Computed values

At the DFT-r2SCAN level, SrThN2 in R-3m (remark: without LO-TO splitting) shows a highest zone-center phonon of 500 cm-1.

According to DFT-HSE06, Ba5Ta4O15 in P-3m1 (remark: without LO-TO splitting) has a highest zone-center phonon of 878 cm-1.

At the DFT-r2SCAN level, mullite-type Al5BO9 (remark: without LO-TO splitting) shows a highest zone-center phonon of 1410 cm-1.

According to r²SCANh, Ruddlesden-Popper Ba2O4Sn (remark: without LO-TO splitting) has a highest zone-center phonon of 617 cm-1.

According to r²SCANh, As4BeCdSi2 in #82 (remark: without LO-TO splitting) has a highest zone-center phonon of 477 cm-1.

According to DFT-HSE06, Cu3ScSe3 in #148 (remark: without LO-TO splitting) has a highest zone-center phonon of 223 cm-1.

According to DFT-HSE06, SnO2 in P3121 (remark: without LO-TO splitting) has a highest zone-center phonon of 848 cm-1. In experiments on SnO2 (P42/mnm), the highest zone-centre phonon is 781 cm⁻¹ (Raman).

According to r²SCANh, defect chalcopyrite Ga2HgS4 in #82 (remark: without LO-TO splitting) has a highest zone-center phonon of 369 cm-1.

At the r²SCAN0 level, ZnAl2O4 spinel in Fd-3m (remark: without LO-TO splitting) shows a highest zone-center phonon of 811 cm-1. In experiments on it, the highest zone-centre phonon is 758 cm⁻¹ (single crystal, Raman).

At the r²SCAN0 level, Lu2Hf2O7 in C2/m (remark: without LO-TO splitting) shows a highest zone-center phonon of 897 cm-1.

According to r²SCAN+U, Bi17O34W3 in #1 (remark: without LO-TO splitting) has a highest zone-center phonon of 881 cm-1.

According to r²SCANh, GeLi2MgO4 in #31 (remark: without LO-TO splitting) has a highest zone-center phonon of 787 cm-1.

According to r²SCAN0, CsAlO2 in Fd-3m (remark: without LO-TO splitting) has a highest zone-center phonon of 927 cm-1.

At the B3LYP level, Ruddlesden-Popper Ba2O4Pb (remark: without LO-TO splitting) shows a highest zone-center phonon of 523 cm-1.

At the DFT-HSE06 level, Sr3Al2O6 in P1 (remark: without LO-TO splitting) shows a highest zone-center phonon of 881 cm-1.

According to r²SCAN+U, double perovskite MnNiO6Pr2 (remark: without LO-TO splitting) has a highest zone-center phonon of 653 cm-1. Experimentally, it has a highest zone-centre phonon of 657 cm⁻¹ (Raman).

According to r²SCAN+U, O5SrV2 in #59 (remark: without LO-TO splitting) has a highest zone-center phonon of 946 cm-1.

According to r²SCANh, ilmenite-type O3TiZn (remark: without LO-TO splitting) has a highest zone-center phonon of 720 cm-1.

According to DFT-HSE06, AgInS4Zn2 in #121 (remark: without LO-TO splitting) has a highest zone-center phonon of 334 cm-1.

According to r²SCANh, HgO4Tb2 in #12 (remark: without LO-TO splitting) has a highest zone-center phonon of 687 cm-1.

According to DFT-HSE06, MgO6Ta2 in #62 (remark: without LO-TO splitting) has a highest zone-center phonon of 989 cm-1.

According to r²SCANh, SiSe in Cmc21 (remark: without LO-TO splitting) has a highest zone-center phonon of 530 cm-1.

At the r²SCANh level, BaC2O6Zn in #148 (remark: without LO-TO splitting) shows a highest zone-center phonon of 1442 cm-1.

At the DFT-r2SCAN level, As24O41V2 in #16 (remark: without LO-TO splitting) shows a highest zone-center phonon of 824 cm-1.